Computed values

At the HSE06+D3 level, thenardite-type Cd2SiO4 shows a formation energy of -1.96 eV per atom.
According to revPBE, CsInTe2 (C2/c) has a formation energy of -0.78 eV per atom.
At the HSE06+D3 level, LaRu4P12 (Im-3) shows a formation energy of -0.95 eV per atom.
According to GGA-PBEsol, hemimorphite (Zn4Si2O7(OH)2·H2O) has a formation energy of -1.78 eV per atom. Experiment gives it a formation enthalpy of -3865 kJ/mol for Zn4Si2H4O10 (298.15 K, melt solution calorimetry).
According to revPBE, orthorhombic Cs2HgSn3S8 (P2_12_12_1) (remark: it relaxed far from the starting structure) has a formation energy of -0.60 eV per atom.
According to LDA, brucite (Mg(OH)2) has a formation energy of -2.02 eV per atom. Experimentally, it has a formation enthalpy of -924.3 kJ/mol (at 298 K).
According to r2SCAN+rVV10, corrected for spin-orbit coupling, K2Te (Fm-3m) has a formation energy of -1.20 eV per atom.
At the HSE06+D3 level, orthorhombic CuFe2S3 (remark: D3 may have made this false) shows a formation energy of -0.69 eV per atom.
According to rVV10, tetragonal FeGa3 (P4_2/mnm) has a formation energy of -0.18 eV per atom. When it is measured, the formation enthalpy is -99.2 kJ/mol (powder, 298 K, direct synthesis calorimetry).
At the GGA-PBE level, L12 Mn3Ir shows a formation energy of -0.18 eV per atom.
At the r2SCAN+D3 level, orthorhombic CsErZnTe3 (Cmcm) shows a formation energy of -1.29 eV per atom.
At the vdW-DF2 level, monoclinic SbTeI (C2/m) shows a formation energy of -0.23 eV per atom. In experiments on it, the formation enthalpy is -55.9 kJ/mol (at 298 K, by electromotive force measurements).